CeTh₇O₁₆ (cerium thorium oxide) (R3̄m) by r²SCAN → low-frequency dielectric constant 22
lanthanum tantalate (LaTaO₄) (P2₁) by HSEsol → low-frequency dielectric constant 40 [experiment: LaTaO4 (monoclinic P21/c): static permittivity = 21.2 (ceramic, 300 K, infrared reflectivity fit)]
SrThB₂O₆ (Pmc2₁) by HSE06 → low-frequency dielectric constant 15
perovskite neodymium scandate by r²SCAN → low-frequency dielectric constant 24 [experiment: static permittivity = 24.6 (capacitance at room temperature)]
H-type lanthanum disilicate by HSE06 → low-frequency dielectric constant 14
ThZr₂O₆ (thorium zirconium oxide) (C2/m) by HSE06 → low-frequency dielectric constant 18
fergusonite lanthanum niobate (C2/c) by r²SCAN → low-frequency dielectric constant 24 [experiment: static permittivity = 19.3 (microwave dielectric ceramic)]
CTGS (Ca₃Ga₃TaSi₂O₁₄) (P321) by HSE06 → low-frequency dielectric constant 27 [experiment: static permittivity = 21.62 (along c, 295 K, free)]
scandium aluminate (ScAlO₃) (R3c) by HSE06 → low-frequency dielectric constant 14
Sm2MgZrO6 (P21/c) by HSE06 → low-frequency dielectric constant 22
pyrochlore scandium pyrogermanate by r²SCAN → low-frequency dielectric constant 28
Bi₂PbSr₂Si₃O₁₂ (P1̄) by r²SCAN → low-frequency dielectric constant 17
orthorhombic CaGe₂O₅ by HSE06 → low-frequency dielectric constant 10 [experiment: CaGe2O5 (phase not stated): static permittivity = 10.9 (ceramic, at 10 GHz)]
Y2GaAlO6 (P21/c) by r²SCAN → low-frequency dielectric constant 18
double perovskite ZrMgLa₂O₆ by r²SCAN → low-frequency dielectric constant 28
Ba₅Sr₂O₉ (I4/mmm) by r²SCAN → low-frequency dielectric constant 30